{"compound": "CoSi (cobalt monosilicide)", "space_group": "Pnma", "system": "+0.5% axial strain in the [010] direction", "method": "HSE06", "remark": "without LO-TO splitting", "highest zone-center phonon frequency [cm⁻¹]": 463, "measured": "unstrained CoSi (B20 cubic, P213): highest zone-centre phonon = 423.4 cm⁻¹ (single crystal, 40 K, inelastic neutron scattering)"}
{"compound": "AuCd4", "space_group": "I4/mmm", "method": "MACE-MPA-0 (machine-learned potential)", "remark": "without LO-TO splitting", "highest zone-center phonon frequency [cm⁻¹]": 140}
{"compound": "LiZrRhPb", "space_group": "F-43m", "method": "PBEsol", "remark": "without LO-TO splitting", "highest zone-center phonon frequency [cm⁻¹]": 370}
{"compound": "silicon-III", "system": "-1.5% axial strain in the [001] direction", "method": "modified Tersoff (force field)", "remark": "without LO-TO splitting", "highest zone-center phonon frequency [cm⁻¹]": 520, "measured": "unstrained Si (diamond cubic, Fd-3m): highest zone-centre phonon = 520 cm⁻¹ (single crystal, micro-Raman)"}
{"compound": "wurtzite indium(III) antimonide", "system": "+1.5% axial strain in the [0001] direction", "method": "PET-OMat-S (machine-learned potential)", "remark": "without LO-TO splitting", "highest zone-center phonon frequency [cm⁻¹]": 161, "measured": "unstrained InSb (zinc blende, F-43m): highest zone-centre phonon = 180 cm⁻¹ (Raman spectroscopy)"}
{"compound": "CuBi2MnO6", "space_group": "C2/m", "method": "r2SCAN", "remark": "not the ground state; without LO-TO splitting", "highest zone-center phonon frequency [cm⁻¹]": 646}
{"compound": "InAlSe3", "space_group": "R3c", "method": "r2SCAN", "remark": "without LO-TO splitting", "highest zone-center phonon frequency [cm⁻¹]": 284}
{"compound": "CaPtN", "space_group": "P42/mmc", "method": "HSE06", "remark": "without LO-TO splitting", "highest zone-center phonon frequency [cm⁻¹]": 894}
{"compound": "SnCdS2", "space_group": "R-3m", "system": "using the SnHgS2 cell parameters", "method": "PBEsol", "remark": "without LO-TO splitting", "highest zone-center phonon frequency [cm⁻¹]": 320}
{"compound": "atokite (Pd3Sn)", "system": "(001)-plane biaxial strain: +3.6%", "method": "PBEsol", "remark": "without LO-TO splitting", "highest zone-center phonon frequency [cm⁻¹]": 204}
{"compound": "Pt4Sb", "space_group": "I4/m", "method": "PET-MAD-S 1.6 (machine-learned potential)", "remark": "without LO-TO splitting", "highest zone-center phonon frequency [cm⁻¹]": 145}
{"compound": "In2AgSn2", "space_group": "P-3m1", "method": "PBEsol", "remark": "without LO-TO splitting", "highest zone-center phonon frequency [cm⁻¹]": 136}
{"compound": "HfTiMoNi", "space_group": "F-43m", "method": "HSE06", "remark": "without LO-TO splitting", "highest zone-center phonon frequency [cm⁻¹]": 243}
{"compound": "TlHF2", "space_group": "R-3m", "system": "-0.5% axial strain in the [0001] direction", "method": "PBEsol", "remark": "without LO-TO splitting", "highest zone-center phonon frequency [cm⁻¹]": 1451}
{"compound": "K2Mg2Si2O7", "space_group": "P-31m", "method": "MACE-MPA-0 (machine-learned potential)", "remark": "without LO-TO splitting", "highest zone-center phonon frequency [cm⁻¹]": 885}
{"compound": "SrAlGaB2O7", "space_group": "R3", "system": "(0001)-plane biaxial strain: +3%", "method": "r2SCAN", "remark": "without LO-TO splitting", "highest zone-center phonon frequency [cm⁻¹]": 1245}
{"compound": "Ba2AuAs", "space_group": "Fm-3m", "system": "on the lattice of Ba2AuSb", "method": "HISS+SOC", "remark": "without LO-TO splitting", "highest zone-center phonon frequency [cm⁻¹]": 80}
{"compound": "Na2Mg2PAs", "space_group": "P4mm", "method": "PBEsol", "remark": "without LO-TO splitting", "highest zone-center phonon frequency [cm⁻¹]": 337}
{"compound": "WGe2 (tungsten digermanide)", "space_group": "I4/mmm", "system": "-0.75% axial strain in the [100] direction", "method": "BEEF-vdW", "remark": "without LO-TO splitting", "highest zone-center phonon frequency [cm⁻¹]": 260}
{"compound": "KAuI2 (potassium diiodoaurate)", "space_group": "P63/mmc", "method": "PBEsol", "remark": "without LO-TO splitting", "highest zone-center phonon frequency [cm⁻¹]": 212}
{"compound": "δ-NbNi3", "system": "uniaxial ε_[010] = +2%, ε⊥ = 0", "method": "PBEsol", "remark": "without LO-TO splitting", "highest zone-center phonon frequency [cm⁻¹]": 260}
{"compound": "Lu2O2Te", "space_group": "P-3m1", "system": "(10-10) plane strained biaxially by +1%, remaining dimensions unchanged", "method": "PET-OMat-S (machine-learned potential)", "remark": "without LO-TO splitting", "highest zone-center phonon frequency [cm⁻¹]": 454}
{"compound": "YTi2N3", "space_group": "I4/mmm", "method": "SevenNet-0 (machine-learned potential)", "remark": "without LO-TO splitting", "highest zone-center phonon frequency [cm⁻¹]": 527}
{"compound": "CsK2Cl3", "space_group": "P-3m1", "system": "using the CsK2Br3 cell parameters", "method": "HSE06", "remark": "without LO-TO splitting", "highest zone-center phonon frequency [cm⁻¹]": 147}
{"compound": "AuMnO2", "space_group": "C2/m", "method": "PBEsol", "remark": "not the ground state; without LO-TO splitting", "highest zone-center phonon frequency [cm⁻¹]": 604}
{"compound": "Ti3ZnB4", "space_group": "Pmmm", "method": "PBEsol", "remark": "without LO-TO splitting", "highest zone-center phonon frequency [cm⁻¹]": 886}
{"compound": "Sn3SiGe4", "space_group": "Cm", "system": "+1.5% uniaxial strain along [001]", "method": "PET-OMat-S (machine-learned potential)", "remark": "without LO-TO splitting", "highest zone-center phonon frequency [cm⁻¹]": 319}
{"compound": "RbAsH2", "space_group": "Cm", "system": "using the CsAsH2 cell parameters", "method": "PBEsol", "remark": "without LO-TO splitting", "highest zone-center phonon frequency [cm⁻¹]": 2055}
{"compound": "Sr2InO4", "space_group": "I4/mmm", "method": "HSE06", "remark": "without LO-TO splitting", "highest zone-center phonon frequency [cm⁻¹]": 695}
{"compound": "NbRuIrCo", "space_group": "Pmmm", "method": "HSE06", "remark": "without LO-TO splitting", "highest zone-center phonon frequency [cm⁻¹]": 229}
{"compound": "SnSi6C", "space_group": "P-42m", "method": "PBEsol", "remark": "without LO-TO splitting", "highest zone-center phonon frequency [cm⁻¹]": 572}
{"compound": "SrCaNI", "space_group": "P63mc", "method": "r2SCAN+D4", "remark": "without LO-TO splitting", "highest zone-center phonon frequency [cm⁻¹]": 449}